compound & space group & case & measured & method & remark & result \\
\hline
ordered K$_{0.75}$Na$_{0.25}$CuMoN$_{2}$ & I$\bar{4}$m2 & under 4.5 GPa pressure & - & RPBE & - & DOS within ~0.4 eV of E$_{F}$ 0.546 states/eV per atom \\
hexagonal YMn₃Nb₃Ge₆ & P6mm & -1.6% equibiaxial strain in (0001) & - & DFT (PBEsol) & - & DOS within ~0.4 eV of E$_{F}$ 0.502 states/eV per atom; degree of spin polarisation around E$_{F}$ 14.58 %; largest on-site spin moment 1.983 μ_B; energy difference ΔE with respect to the unstrained lattice 7.823 meV/atom; ⟨σ$_{∥}$⟩ (tension positive) -5.027 GPa \\
Ti$_{2}$CN & Cmmm & [001]–[100] shear strain: +3.6% & - & DFT-LDA & - & DOS within ~0.4 eV of E$_{F}$ 0.323 states/eV per atom \\
TiW$_{3}$Co$_{8}$ & P$\bar{4}$m2 & - & - & DFT (PBEsol) & - & DOS within ~0.4 eV of E$_{F}$ 1.537 states/eV per atom; degree of spin polarisation around E$_{F}$ -7.85 %; largest on-site spin moment 0.289 μ_B \\
ZrTa2C3 & P21/m & - & - & DFT (PBEsol) & - & DOS within ~0.4 eV of E$_{F}$ 0.285 states/eV per atom \\
Hf3ZrTi2N6 & P-1 & - & - & DFT-LDA & - & DOS within ~0.4 eV of E$_{F}$ 0.370 states/eV per atom \\
AuCu3Sn4 & Pmma & -1% biaxial strain in the (001) plane & - & DFT (PBEsol) & - & DOS within ~0.4 eV of E$_{F}$ 0.333 states/eV per atom; energy difference ΔE with respect to the unstrained lattice 1.877 meV/atom; ⟨σ$_{∥}$⟩ (tension positive) -1.342 GPa \\
Zr2CuSe4 & Fd-3m & +1% biaxial strain in the (110) plane, other dimensions held & - & DFT (PBEsol) & - & DOS within ~0.4 eV of E$_{F}$ 0.384 states/eV per atom; energy difference ΔE with respect to the unstrained lattice 2.390 meV/atom; ⟨σ$_{∥}$⟩ (tension positive) 1.748 GPa \\
TiMo₂ReS₈ & Imm2, orthorhombic & uniaxial ε_[100] = +1%, ε⊥ = 0 & - & rSCAN & - & DOS within ~0.4 eV of E$_{F}$ 0.165 states/eV per atom \\
NbW2MoS8 & Pmm2 & +2% biaxial strain in the (010) plane & - & DFT (PBE) & - & DOS within ~0.4 eV of E$_{F}$ 0.221 states/eV per atom \\
CsW$_{2}$S$_{6}$ & Fd$\bar{3}$m & - & - & DFT (PBE) & - & DOS within ~0.4 eV of E$_{F}$ 0.480 states/eV per atom \\
NbWMo$_{2}$S$_{8}$ & P3m1 & (0001) biaxial strain, ε = +2% & - & PBE+D3(BJ) & doubtful & DOS within ~0.4 eV of E$_{F}$ 0.190 states/eV per atom \\
Fe2Ni & Cmcm & - & - & DFT (PBEsol) & - & DOS within ~0.4 eV of E$_{F}$ 0.868 states/eV per atom; degree of spin polarisation around E$_{F}$ -46.75 %; largest on-site spin moment 2.708 μ_B \\
Sr$_{3}$Fe$_{2}$O$_{5}$Br$_{2}$ & I4/mmm & - & ordered moment = 4.08 μB (for Fe, 4 K, neutron powder diffraction) & PBE+D3(BJ) & - & DOS within ~0.4 eV of E$_{F}$ 0.338 states/eV per atom; degree of spin polarisation around E$_{F}$ -25.42 %; largest on-site spin moment 3.267 μ_B \\
MoIrSiGe & Pmm2 & under 9 GPa pressure & - & r2SCAN meta-GGA & - & DOS within ~0.4 eV of E$_{F}$ 0.483 states/eV per atom \\
hexagonal pentatantalum trisilicide & P6$_{3}$/mcm & +2% equibiaxial strain in (0001), other strain components zero & - & DFT (PBE) & - & DOS within ~0.4 eV of E$_{F}$ 0.669 states/eV per atom; energy difference ΔE with respect to the unstrained lattice 19.90 meV/atom; ⟨σ$_{∥}$⟩ (tension positive) 9.412 GPa \\